Within PBE, CsZr2N3 (I4/mmm) is found to have a total magnetic moment per atom of 0.00 μB per atom.
tetragonal Mo5CoB4 (P4/m) was studied in PBE, where its total magnetic moment per atom equals 0.00 μB per atom.
monoclinic Fe2O3 (C2/m) was studied in r2SCANh, where its total magnetic moment per atom equals 0.00 μB per atom. In experiments on Fe2O3 (γ (maghemite)), the saturation moment per atom is 0.478 μB.
Within PBE, calcite-type TmBO3 (remark: 4f moments left out) is found to have a total magnetic moment per atom of 0.00 μB per atom.
Within r2SCAN+U, trigonal Rb2Os2Mo6O27 (P-3) is found to have a total magnetic moment per atom of 0.00 μB per atom.
Within r²SCAN, trigonal Ba3SrNb2O9 (P-3m1) is found to have a total magnetic moment per atom of 0.00 μB per atom.
cubic KLi2Bi (Fm-3m) was studied in HSE06, where its total magnetic moment per atom equals 0.00 μB per atom.
rhombohedral Mn2Be12C7 (R-3) was studied in r²SCAN, where its total magnetic moment per atom equals 0.00 μB per atom.
Within r2SCAN+rVV10, hexagonal LuOCl (P63mc) is found to have a total magnetic moment per atom of 0.00 μB per atom.
monoclinic CsFeGeO4 (C2) was studied in r²SCAN, where its total magnetic moment per atom equals 0.00 μB per atom.
tetragonal MnRhP (P4/nmm) was studied in r2SCAN+rVV10, where its total magnetic moment per atom equals 1.11 μB per atom. In the lab, MnRhP (P-62m) shows a saturation moment per atom of 1.067 μB (single crystal, 2 K, SQUID magnetometry).
Cu3Mo2Cl9 (R32) was studied in r2SCAN+rVV10, where its total magnetic moment per atom equals 0.00 μB per atom.